Calculated properties

Crystal & Symmetry & expt. & Method & Remark & Result \\
\hline
tetragonal beryllia (BeO) & #136 & BeO (P63mc): quadrupole coupling = 0.0394 MHz (for Be, for ⁹Be, by nuclear magnetic resonance, on a single crystal) & r²SCAN & - & main component V$_{zz}$ of the EFG tensor at Be 0.177 ×10²¹ V/m²; Be quadrupolar asymmetry parameter η$_Q$ 0.74; Be quadrupolar coupling constant C$_Q$ (absolute value) 0.227 MHz; highest nuclear quadrupole resonance frequency of beryllium 0.123 MHz; main component V$_{zz}$ of the EFG tensor at O -1.00 ×10²¹ V/m²; O quadrupolar asymmetry parameter η$_Q$ 0.77 \\
trigonal Pb$_3$Zn$_3$V$_2$PoO$_{14}$ & #150 & - & r²SCAN & - & energy above the hull (EAH) 11 meV atom⁻¹; E$_{coh}$ per atom 4.52 eV per atom; ρ$_{calc}$ 6.62 g/cm^3; SOC-corrected formation energy -1.659 eV per atom \\
tetragonal Cs$_3$Tl$_2$Br$_7$ & #139 & - & r²SCAN+rVV10 & metallic, and in good metals electrons carry most of the heat & B/G ratio 3.30; speed of sound (longitudinal) 2.40 km s⁻¹; S-wave velocity V$_S$ 1.11 km s⁻¹; average elastic wave velocity v$_m$ 1.25 km s⁻¹; Debye temp. 109 K; κ$_{min}$ 0.22 W m⁻¹ K⁻¹ \\
orthorhombic YCuS$_2$ & #62 & - & r²SCAN & - & 4d orbital population per Y atom (occupied states) 1.8; 3d orbital population per Cu atom (occupied states) 9.7; centroid of the occupied Cu 3d PDOS (E$_{VBM}$ = 0) -1.80 eV; 3p orbital population per S atom (occupied states) 4.9; centroid of the occupied S 3p PDOS (E$_{VBM}$ = 0) -3.22 eV \\